Computed values

Calculations on ScN (space group P63mc) (on the lattice of InN) with PET-OMat-S (machine-learned potential) (remark: without LO-TO splitting) yield a highest phonon wavenumber at q = 0 (without LO–TO splitting) of 507 cm^-1. As measured, ScN (Fm-3m) has a highest zone-centre phonon of 340.7 cm⁻¹ (film, spectroscopic ellipsometry).
Calculations on Sc2PCl3 (space group P4/mmm) with PW91 (remark: without LO-TO splitting) yield a highest phonon wavenumber at q = 0 (without LO–TO splitting) of 269 cm^-1.
Calculations on LaYAl$_2$S$_6$ (space group R32) with PBEsol (remark: without LO-TO splitting) yield a highest phonon wavenumber at q = 0 (without LO–TO splitting) of 394 cm^-1.
With PET-OMat-S+D3(BJ) (machine-learned potential), we obtain for a two-dimensional crystal of Hf$_2$TiS$_3$Se$_3$ (in-plane ε$_{xx}$ = ε$_{yy}$ = +3%) (remark: without LO-TO splitting) a highest phonon wavenumber at q = 0 (without LO–TO splitting) of 303 cm^-1.